| Compound | Space group | System | expt. | Functional | Remark | Result |
|---|---|---|---|---|---|---|
| FeCl2 (iron(II) chloride) | C2/m, no. 12 | - | - | rev-vdW-DF2 | not the ground state; doubtful | electronic DOS in a window of about ±0.4 eV centered on the Fermi energy 0.934 states/eV per atom |
| Al8Cu6IrRu | Cmmm, no. 65 | uniaxial strain ε = +0.5% along [100] | - | revPBE | - | electronic DOS in a window of about ±0.4 eV centered on the Fermi energy 0.303 states/eV per atom; strain energy Es 0.118 meV atom⁻¹; uniaxial stress (tension positive) 0.500 GPa |
| MoTi2HfO8 | Cmmm, no. 65 | - | - | DFT (PBEsol) | - | electronic DOS in a window of about ±0.4 eV centered on the Fermi energy 0.330 states/eV per atom; spin polarisation in the vicinity of the Fermi level 55.99 % |
| Sn3ZrSe8 | R-3m, no. 166 | at the lattice parameters of ZrSn3S8 | - | DFT (PBE) | doubtful | electronic DOS in a window of about ±0.4 eV centered on the Fermi energy 0.266 states/eV per atom |
| Cs2AgSbBr6 (cesium silver antimony bromide) | P4/mmm, no. 123 | ordered P4/mmm structure with 33% unlike-atom pairs | - | optB88-vdW | - | electronic DOS in a window of about ±0.4 eV centered on the Fermi energy 0.119 states/eV per atom |
| Ag2Mg | Immm, no. 71 | - | - | DFT (PBE) | - | electronic DOS in a window of about ±0.4 eV centered on the Fermi energy 0.303 states/eV per atom |
| SiSn | P-3m1, no. 164 | - | - | SCAN | - | electronic DOS in a window of about ±0.4 eV centered on the Fermi energy 0.138 states/eV per atom |
| Mn2Na2PAs | P4mm, no. 99 | ferromagnetic order | - | revPBE | - | electronic DOS in a window of about ±0.4 eV centered on the Fermi energy 0.566 states/eV per atom; spin polarisation in the vicinity of the Fermi level -17.72 %; highest spin moment of any atom 1.587 Bohr magnetons |
| TaSiC2 | P3m1, no. 156 | - | - | DFT (r2SCAN) | - | electronic DOS in a window of about ±0.4 eV centered on the Fermi energy 0.214 states/eV per atom |
| Sn6Cu2Ag3Co | P-3m1, no. 164 | - | - | DFT-LDA | - | electronic DOS in a window of about ±0.4 eV centered on the Fermi energy 0.437 states/eV per atom |
| Ta3V7Ge6 | P-62m | - | - | DFT (PBEsol) | - | electronic DOS in a window of about ±0.4 eV centered on the Fermi energy 0.729 states/eV per atom |
| gamma-ferrous orthosilicate | Fd-3m, no. 227 | -3% (001) biaxial strain | unstrained Fe2SiO4 (Pnma): ordered moment = 4.4 μB (single crystal, for Fe, single-crystal neutron diffraction) | DFT (PBE) | - | electronic DOS in a window of about ±0.4 eV centered on the Fermi energy 0.415 states/eV per atom; spin polarisation in the vicinity of the Fermi level -98.74 %; highest spin moment of any atom 3.572 Bohr magnetons; direction-averaged in-plane stress σip (positive for tension) -10.94 GPa |